Computed values

HSE06 hybrid DFT predicts that alpha-GeSe [Pnma, orthorhombic] (+1.5% uniaxial strain along [010]) has a calculated E_gap of 1.44 eV. When unstrained GeSe (Pnma) is measured, the band gap is 1.2 eV (optical). B3PW91 gives Pb4H6Cl10Si4 [P-1, triclinic] (-1.2% uniaxial strain along [100]) a calculated E_gap of 3.33 eV. r2SCAN meta-GGA gives chalcopyrite CdGeP2 [I-42d] (+2.4% biaxial strain in the (110) plane, other dimensions held) a calculated E_gap of 0.93 eV. As measured, unstrained CdGeP2 (I-42d) has a band gap of 1.8 eV. GGA-PBEsol gives LiNbO3-type ZnGeO3 [R3c] (-2.4% biaxial strain in the (11-20) plane) a calculated E_gap of 1.87 eV. vdW-DF3-opt1 gives Ru5Pt4 [I4/mmm, tetragonal] a calculated E_gap of 0.00 eV. r2SCAN+SOC gives CaBeAsH [P3m1, trigonal] (on the lattice of CaBePH) a calculated E_gap of 1.54 eV. PBEsol+DMFT gives Mo2SSe3 [Pmn2_1, orthorhombic] a calculated E_gap of 0.00 eV. r2SCANh gives LaCoH6 [R-3m, rhombohedral] a calculated E_gap of 3.19 eV.